Simulation summary

Crystal & Symmetry & Case & Method & Remark & Result & observed \\
\hline
trigonal Al₃As₂Sb & P3m1 & - & PBE & - & length of lattice vector a 4.171 Å; lattice parameter c 10.24 Å; density 3.796 g/cm^3; ⟨d_NN⟩ 2.516 Å & - \\
1T-PtSe₂ & - & - & r2SCAN+rVV10 & - & cell volume per atom 21 Å^3/atom & volume = 20.18 Å³/atom (diffraction) \\
tetragonal ordered Sc₀.₅In₀.₅N & P4/mmm & - & PBE & doubtful & average high-frequency dielectric constant 11.65 & - \\
ZrVC2 & C2/m & +0.8% uniaxial strain along [100] & PBE & - & mean density of states in a window of roughly ±0.2 eV centred on E_F 0.449 states/eV per atom; elastic strain energy 0.634 meV per atom; axial stress under uniaxial loading (tensile positive) 2.536 GPa & - \\
YI₃ & - & atomically thin sheet & LDA & - & orientationally averaged effective hole mass (harmonic average) 0.437 m0 & - \\
rhombohedral Li₂TaNbO₆ & R3 & - & PBEsol & - & softest optical mode frequency at q = 0 (negative if unstable) 144.3 cm^-1; average high-frequency dielectric constant 5.379; n_avg (long-wavelength limit, mean over directions) 2.319; refractive index difference n_e − n_o 0.004 & - \\
monoclinic CuCo₂AlO₄ & C2/m & under biaxial strain of -0.75% in the (001) plane & PET-OMAD-S (machine-learned potential) & - & elastic strain energy 1.205 meV per atom; average of the two in-plane principal stresses (tension taken as positive) -2.688 GPa & - \\
cubic In₃BP₄ & P4̄3m & under an applied pressure of 1.5 GPa & PBE & - & cell volume per atom 21 Å^3/atom & - \\
trigonal InBiTe & P3m1 & - & PBE+D3 & doubtful: it includes the strain energy of another functional's geometry & enthalpy of formation -0.1 eV atom⁻¹ & - \\
rhombohedral TiWN₂ & R3̄m & under an applied pressure of 1.5 GPa & PBE & - & volume change -0.460 % & - \\
orthorhombic HfZrTi₂Si₄ & Pmmm & - & vdW-DF-C09 & - & mean density of states in a window of roughly ±0.2 eV centred on E_F 0.516 states/eV per atom & - \\
triclinic Se₅S & P1 & uniaxial strain ε = +2% along [001] & LDA & - & conduction-band effective mass 0.10 m0 & - \\
hexagonal ordered Sn₀.₅Si₀.₅C & P6₃mc & under biaxial strain of -2.4% in the (0001) plane & PBE+D3(BJ) & - & cell volume per atom 13 Å^3/atom & - \\
K2NiF4-type Sr₂TiO₄ & - & under biaxial strain of +0.75% in the (100) plane & PET-MAD-S 1.6+D3(BJ) (machine-learned potential) & - & softest optical mode frequency at q = 0 (negative if unstable) 119.2 cm^-1 & - \\
orthorhombic Na₃TlNi₄F₁₂ & Amm2 & - & PBE+U & - & magnetic moment 0.0 μB per atom & - \\
monoclinic HfZrGe₂O₈ & Pm & - & MACE-MPA-0 (machine-learned potential) & - & cell volume per atom 12 Å^3/atom & - \\
rhombohedral BiFeO₃ & R3m & under an applied pressure of 16 GPa & PBEsol & - & mean density of states in a window of roughly ±0.2 eV centred on E_F 0.542 states/eV per atom; spin polarisation near the Fermi level -69.69 %; maximum local spin moment 2.306 Bohr magnetons & BiFeO3 (perovskite, R3c) at ambient pressure: ordered moment = 3.7 μB (for Fe, neutron diffraction) \\
3R-CuAlO₂ & - & - & SevenNet-0 (machine-learned potential) & - & enthalpy of formation -2.1 eV atom⁻¹ & - \\
layered perovskite Cs₃Sb₂Br₉ & - & - & WC & - & cell volume per atom 36 Å^3/atom & volume = 37.80 Å³/atom (diffraction) \\
PbCaSn2O6 & P4/mmm & at 4 GPa & PET-MAD-S 1.6 (machine-learned potential) & - & cell volume per atom 13 Å^3/atom & - \\
In₃Al₂GaSe₆ & - & atomically thin sheet, uniaxial ε = +2.25% along the shortest lattice translation & HSE06@PBE & doubtful & electron affinity 4.4 eV & - \\
PdAg3Co2Sn2 & Pm & - & PBE & - & enthalpy of formation 0.1 eV atom⁻¹ & - \\
hexagonal Ta₇Mn₃B₈ & P6/mmm & - & PBE & - & length of lattice vector a 8.285 Å; lattice parameter c 3.315 Å & - \\
cubic CsGeCl3 & Pm-3m & - & PBEsol & without LO-TO splitting & highest-frequency Γ mode without LO–TO splitting 114 cm^-1 & CsGeCl3 (R3m): highest zone-centre phonon = 237 cm⁻¹ (powder, unpolarised Raman) \\